Simulation summary

SrCu3Zr4O12 (space group Im-3)
functional: r2SCAN meta-GGA
atomic volume: 11.9 Å^3/atom

LiMnIn4Se8 (space group R3m)
functional: r2SCAN+rVV10
atomic volume: 24.8 Å^3/atom

CaNi3P2 (space group C2/m)
functional: r2SCAN meta-GGA
atomic volume: 13.7 Å^3/atom

Rb3TmY2Se6 (space group C2/m)
functional: r2SCAN+rVV10
atomic volume: 29.8 Å^3/atom

Rb2AuI (space group R-3m)
functional: r2SCAN+rVV10
atomic volume: 44.4 Å^3/atom

KCoF4 (space group Cmcm)
functional: r2SCAN+U
atomic volume: 14.8 Å^3/atom

Ca2Rh4ZnSn3 (space group P-4m2)
functional: r2SCAN meta-GGA
atomic volume: 20.5 Å^3/atom

Y5PdGa2 (space group Pbam)
functional: r2SCAN meta-GGA
atomic volume: 25.7 Å^3/atom

KNaPbF6 (space group P-31c)
functional: r2SCAN meta-GGA
atomic volume: 18.0 Å^3/atom

Ag6RhBr12 (space group R-3)
functional: r2SCAN+rVV10
atomic volume: 26.1 Å^3/atom

Ni3PtN (space group Pm-3m)
functional: r2SCAN meta-GGA
atomic volume: 10.7 Å^3/atom

Ba2AgZn5 (space group Cmcm)
functional: r2SCAN meta-GGA
atomic volume: 24.0 Å^3/atom

Hg2InF8 (space group C2/m)
functional: r2SCAN+rVV10
atomic volume: 14.7 Å^3/atom

Nb3Mn (space group Cmcm)
functional: r2SCAN meta-GGA
atomic volume: 16.8 Å^3/atom

Gd3Y13O24 (space group P1)
functional: r2SCAN meta-GGA
atomic volume: 15.1 Å^3/atom

Ag4AuZn10 (space group C2/m)
functional: r2SCAN meta-GGA
atomic volume: 16.2 Å^3/atom

Ba3Ta2O7 (space group Cmmm)
functional: r2SCAN+rVV10
atomic volume: 18.3 Å^3/atom

Mg16PdAl12 (space group R3m)
functional: r2SCAN meta-GGA
atomic volume: 19.3 Å^3/atom

Nb5Sb (space group Cmmm)
functional: r2SCAN meta-GGA
atomic volume: 18.5 Å^3/atom

MnSn2S3 (space group Pnma)
functional: r2SCAN+rVV10
atomic volume: 24.0 Å^3/atom

KErP4O12 (space group P21)
functional: r2SCAN meta-GGA
atomic volume: 12.9 Å^3/atom
observed: volume 13.68 Å³/atom (diffraction)

Nb3Be2 (space group P4/mbm)
functional: r2SCAN meta-GGA
atomic volume: 14.2 Å^3/atom

BaCo3(CO3)4 (space group R3)
functional: r2SCAN+U
atomic volume: 11.0 Å^3/atom

BaCo2Ga6Al3 (space group P6/mmm)
functional: r2SCAN meta-GGA
atomic volume: 17.3 Å^3/atom

TaNb6Sb (space group Pm-3)
functional: r2SCAN meta-GGA
atomic volume: 18.4 Å^3/atom

Zn3Ga2Al3 (space group Immm)
functional: r2SCAN meta-GGA
atomic volume: 15.8 Å^3/atom

Sr4GaAl3 (space group Pmm2)
functional: r2SCAN meta-GGA
atomic volume: 33.1 Å^3/atom

LaRhCuSi2 (space group I-4m2)
functional: r2SCAN meta-GGA
atomic volume: 17.4 Å^3/atom

Sc4Pd7Ga6 (space group Im-3m)
functional: r2SCAN meta-GGA
atomic volume: 16.5 Å^3/atom

LaRhGa4Ge2 (space group P4/mmm)
functional: r2SCAN meta-GGA
atomic volume: 19.0 Å^3/atom

Sc2Hf3NbN6 (space group C2/m)
functional: r2SCAN meta-GGA
atomic volume: 11.3 Å^3/atom

Heusler Ni2HfGa
functional: r2SCAN meta-GGA
atomic volume: 13.7 Å^3/atom
observed: volume 13.81 Å³/atom (diffraction)